Compound & Space group & Case & expt. & Functional & Remark & Result \\
\hline
Al3Fe6Si2V & #65 & uniaxial strain ∥ [001]: +1.6%, transverse dimensions constant & - & r2SCAN meta-GGA & - & lowest q = 0 optical phonon frequency ν_opt (minus sign if imaginary) 194.4 cm-1 \\
ordered Ge0.375Sn0.625 & #160 & - & - & GFN1-xTB (tight binding) & - & lowest q = 0 optical phonon frequency ν_opt (minus sign if imaginary) 22.54 cm-1 \\
Al3Ru4W & #139 & uniaxial [100] strain of -0.75% & - & DFT (PBEsol) & - & lowest q = 0 optical phonon frequency ν_opt (minus sign if imaginary) 131.5 cm-1 \\
Al2AsPSe8 & #5 & - & - & rVV10 & - & lowest q = 0 optical phonon frequency ν_opt (minus sign if imaginary) 46.63 cm-1 \\
marcasite-type FeSe2 & Pnnm & +1% biaxial strain in the (010) plane & unstrained FeSe2 (Pnnm): thermal conductivity = 7.96 W/(m K) (polycrystal, 99.7% dense, 300 K, less the electrons' part, laser flash) & r2SCAN meta-GGA & - & lowest q = 0 optical phonon frequency ν_opt (minus sign if imaginary) 151.0 cm-1; average lattice thermal conductivity at 300 K 23.85 W/(m·K); orientation-averaged phonon thermal conductivity at 300 K for isotopically pure material 28.40 W/(m·K) \\
SrMn2Bi2 & P-3m1 & - & - & SevenNet-0 (machine-learned potential) & not the ground state & lowest q = 0 optical phonon frequency ν_opt (minus sign if imaginary) 27.99 cm-1 \\
ordered Sn0.5Ge0.2Si0.3 & #160 & under 3 GPa & - & DFT (PBEsol) & - & lowest q = 0 optical phonon frequency ν_opt (minus sign if imaginary) 24.11 cm-1 \\
As2BaPt2Sr & #164 & - & - & HSE06 hybrid DFT & - & lowest q = 0 optical phonon frequency ν_opt (minus sign if imaginary) 50.11 cm-1 \\
InAlAsSb & Pmm2 & +2.4% uniaxial strain along [010], other dimensions held & - & DFT (PBEsol) & - & lowest q = 0 optical phonon frequency ν_opt (minus sign if imaginary) 35.24 cm-1 \\
Hg2Se3Zn & #156 & under 4 GPa & - & Stillinger-Weber (force field) & - & lowest q = 0 optical phonon frequency ν_opt (minus sign if imaginary) 40.46 cm-1 \\
IrPtRhTi & #47 & - & - & r2SCAN meta-GGA & - & lowest q = 0 optical phonon frequency ν_opt (minus sign if imaginary) 121.5 cm-1 \\
MgAg2SnTe4 & I-4 & - & - & r2SCAN meta-GGA & - & lowest q = 0 optical phonon frequency ν_opt (minus sign if imaginary) 27.98 cm-1; average lattice thermal conductivity at 300 K 1.428 W/(m·K); κL perpendicular to c at 300 K 1.426 W/(m·K); lattice thermal conductivity parallel to c (300 K) 1.432 W/(m·K); orientation-averaged phonon thermal conductivity at 300 K for isotopically pure material 1.434 W/(m·K) \\
Ni4ScTi & #216 & - & - & r2SCAN meta-GGA & - & lowest q = 0 optical phonon frequency ν_opt (minus sign if imaginary) 76.14 cm-1 \\
PdRh2Si2 & #127 & - & - & HSE06 hybrid DFT & - & lowest q = 0 optical phonon frequency ν_opt (minus sign if imaginary) 53.27 cm-1 \\
AlAs2Ga3Sb2 & #25 & +1.6% biaxial (100) strain at constant perpendicular cell length & - & DFT (PBEsol) & - & lowest q = 0 optical phonon frequency ν_opt (minus sign if imaginary) 50.25 cm-1 \\
LuPO4 & P4/nbm & - & - & MACE-MPA-0 (machine-learned potential) & - & lowest q = 0 optical phonon frequency ν_opt (minus sign if imaginary) 98.02 cm-1 \\